Crystal  Symmetry  System  observed  Theory  Formation energy from the elements [eV atom⁻¹]
Mg2HfTi2N5  Immm  -  -  r2SCAN  -1.63
Ca7PbNb16O32  Cm  -  -  r2SCANh  -2.85
Tb3Zn2  I4/mmm  -  -  r2SCAN+rVV10  -0.31
ZrPd5Te  P4/mmm  -  -  r2SCAN  -0.58
rhombohedral magnesium zirconium carbide MgZr36C24  R-3  treated as non-magnetic  -  r2SCAN  -0.77
rhombohedral Er2TeS  R3m  -  -  r2SCAN+rVV10  -1.92
cubic copper molybdenum oxide Cu6MoO8  Pm-3  -  -  HSE06  -0.84
trigonal Rb2Al2Sb2O7  P-3m1  -  -  r2SCAN  -2.33
triclinic hafnium tin hydride HfSn15H64  P1  -  -  rev-vdW-DF2  0.26
monoclinic SrFeTeO6  C2  -  -  r2SCAN  -1.80
orthorhombic Co5Al6 intermetallic  Immm  -  -  r2SCAN  -0.47
monoclinic silver chromium fluoride AgCrF4  P2_1/c  -  -  HSE06  -2.42
SrNdCuS3  Pnma  -  -  r2SCAN  -1.92
Ag8Ga7SbSe8S8  P1  -  -  r2SCANh  -0.55
rhombohedral Sc2TeI2  R-3m  -  -  r2SCAN+D4  -1.32
Zr35N40S  P1  no spin  -  r2SCAN  -1.83
Ti2TlC  P63/mmc  -  -  PBEsol  -0.67
cubic Co12Ni17 intermetallic  I-43m  -  -  r2SCAN  0.06
orthorhombic PdSbO4  Cmmm  -  -  r2SCAN  -1.02
orthorhombic uranium molybdenum oxide UMoO5  Pcca  -  -  r2SCAN+U  -2.83
orthorhombic Pd2Al intermetallic  Pnma  -  -  r2SCAN  -0.83
monoclinic KAg7(P2O7)4  C2  -  -  r2SCAN  -1.62
monoclinic calcium tin sulfide CaSn3S4  Pm  -  -  r2SCAN+rVV10  -0.96
triclinic silver aluminum tin selenide Ag2Al2Sn2Se7  P1  treated as non-magnetic  -  r2SCAN  -0.51
orthorhombic zirconium nitride Zr3N2  Immm  treated as non-magnetic  -  r2SCAN  -1.60
rhombohedral Ba2PtCu intermetallic  R3m  -  -  rev-vdW-DF2  -0.47
LaPdAs  P63/mmc  -  -  PBEsol  -1.26
FePd3  I4/mmm  -  FePd3 (Pm-3m): formation enthalpy = -63.99 kJ/mol, or -0.1658 eV/atom (high-temperature direct synthesis calorimetry)  r2SCAN  -0.15
tetragonal ScNiAsO  P4/nmm  -  -  r2SCAN  -1.85
orthorhombic strontium lanthanum platinum hydride SrLa4Pt4H  P2_12_12_1  treated as non-magnetic  -  r2SCAN  -1.04
rhombohedral Ca12Bi7AlGe12O48  R-3  -  -  r2SCANh  -2.26
trigonal vanadium chromium aluminum carbide VCrAlC  P-3m1  -  -  r2SCAN  -0.35